Simulation summary

triclinic BaCu$_{2}$Sb$_{2}$Se$_{6}$ [P$\bar{1}$] was studied in PBEsol, where its computed band gap equals 0.31 eV.
monoclinic Pb$_{2}$GeTe$_{3}$ [C2/m] was studied in WC, where its computed band gap equals 0.33 eV.
A sheet of monoclinic TiSn$_{3}$S$_{2}$Se$_{6}$ [Cm] (1-layer slab) was studied in HSE06+D3, where its computed band gap equals 0.82 eV.
Within PBEsol, a (0 0 1)-oriented beta-diantimony tetroxide surface [C2/c] (t$_{film}$ = 6.5 Å) is found to have a computed band gap of 0.00 eV. In the lab, bulk SbO2 (Pna21) shows a band gap of 3.26 eV (powder, UV-vis absorption at room temperature).
a (0 1 0)-oriented monoclinic Y$_{6}$GeTe$_{3}$Se$_{2}$ surface [C2/m] (t$_{film}$ = 18.6 Å) was studied in PBEsol, where its computed band gap equals 0.00 eV.
The (001) surface of Fe2Co [Fmmm] (11.9 Å film) was studied in r2SCAN, where its computed band gap equals 0.00 eV.
tetragonal MgRuO$_{4}$ [I4$_{1}$/a] was studied in PBEsol+DMFT, where its computed band gap equals 0.00 eV.
A (101) film of Pt3Ga (about 9 Å thick, with Ni for the outermost Pt) was studied in HSE06, where its computed band gap equals 0.00 eV.
Within HSE06+D3(BJ), a sheet of monoclinic In$_{7}$GaSe$_{8}$ [Cm] (2L) is found to have a computed band gap of 1.85 eV.
Within GW (G0W0 from PBEsol), the (010) surface of Sr6SeTe5 [C2/m] (6.9 Å film) is found to have a computed band gap of 2.51 eV.
Within HSE12, the (100) surface of Cs2IrCl4Br2 [I4/mmm] (3.7 Å film) (remark: doubtful: the cells may be in different spin or electronic states, so their differences needn't come from the stated change) is found to have a computed band gap of 1.96 eV.
Within PBEsol, rhombohedral Eu$_{2}$PI [R$\bar{3}$m] is found to have a computed band gap of 0.00 eV.
a (0 0 1)-oriented triclinic RuAs$_{3}$ surface [P$\bar{1}$] (t$_{film}$ = 19.3 Å) was studied in HSE06, where its computed band gap equals 0.00 eV.
The (100) surface of SiGe [C2] (12.3 Å film, hydrogen-capped) was studied in TPSS, where its computed band gap equals 1.20 eV. Experimentally, Si0.5Ge0.5 (alloy, amorphous) has an optical gap of 1.43 eV (film, hydrogenated a-Si,Ge:H, about 50 at.% Ge, magnetron sputtered, Tauc plot).
Within SCAN, Ca4MgTeS4 [Immm] is found to have a computed band gap of 2.06 eV.
Within optB88-vdW, cubic LiPF$_{6}$ (lithium hexafluorophosphate) [Fm$\bar{3}$m] is found to have a computed band gap of 7.81 eV.
a (1 1 0)-oriented orthorhombic YZr$_{2}$Ga surface [Cmcm] (t$_{film}$ = 8.3 Å) was studied in HSE06, where its computed band gap equals 0.00 eV.
Within HSE06, a (1 0 0)-oriented tetragonal CoPdSi surface [P4/nmm] (t$_{film}$ = 7.0 Å) is found to have a computed band gap of 0.00 eV.
In2AsSb [P4/nmm] was studied in TASK, where its computed band gap equals 0.00 eV. Experimentally, InAs0.50Sb0.50 (alloy, zinc blende, F-43m) has a band gap of 0.11 eV (film, 5 K, magneto-infrared transmission).
The (11-20) surface of NiGeO3 [R-3] (9.9 Å film) was studied in PBEsol, where its computed band gap equals 0.53 eV.
The (010) surface of AgNi2GaF8 [Cmmm] (10.1 Å film) was studied in WC, where its computed band gap equals 0.35 eV.
a (1 1 0)-oriented tetragonal In$_{2}$SbBi surface [I$\bar{4}$2d] (t$_{film}$ = 4.7 Å) was studied in PBEsol, where its computed band gap equals 0.88 eV.
triclinic Cs$_{4}$Se$_{2}$TeS$_{3}$ [P1] was studied in HSE06, where its computed band gap equals 1.84 eV.
Within HSE06, the (10-10) surface of Fe2Co3Ge [P-3m1] (6.9 Å film) is found to have a computed band gap of 0.00 eV.
orthorhombic Rh$_{2}$CuNiAl$_{2}$ [Fmm2] was studied in N12 (remark: doubtful: it relaxed to a cell whose proportions differ from the given one's by over 8%), where its computed band gap equals 0.00 eV.
Within HSE06, a (11$\bar{2}$0)-oriented rhombohedral InSbSe$_{2}$ surface [R$\bar{3}$m] (t$_{film}$ = 6.2 Å) is found to have a computed band gap of 0.00 eV.
Within HSEsol, tetragonal MnFe$_{2}$ZnN [P4/mmm] is found to have a computed band gap of 0.00 eV.
a (1 1 0)-oriented cubic PdAgZn$_{2}$ surface [Fm$\bar{3}$m] (t$_{film}$ = 6.5 Å) was studied in r2SCAN, where its computed band gap equals 0.00 eV.
Within r2SCAN, a (1 0 0)-oriented triclinic SrCl$_{4}$ surface [P$\bar{1}$] (t$_{film}$ = 10.2 Å) is found to have a computed band gap of 2.77 eV.
Within r2SCAN, a (1 0 0)-oriented tetragonal LaCuRhGe$_{2}$ surface [I$\bar{4}$m2] (t$_{film}$ = 8.4 Å) is found to have a computed band gap of 0.00 eV.
CaMnAsH [P4/nmm] was studied in r2SCAN, where its computed band gap equals 0.00 eV.
Within HSE06, the (11-20) surface of SrMgCu2Zn2 [P-3m1] (6.4 Å film) is found to have a computed band gap of 0.00 eV.